Within GGA-PBE, La2Ni9Al (space group Cmmm) is found to have a maximum local spin moment of 0.050 μB. Within SCAN, CuAlCr4S8 (space group F-43m) is found to have a maximum local spin moment of 2.949 μB. Experiment gives CuAlCr4S8 (F-43m) an ordered moment of 2.2 μB (for Cr, 2 K, powder neutron diffraction).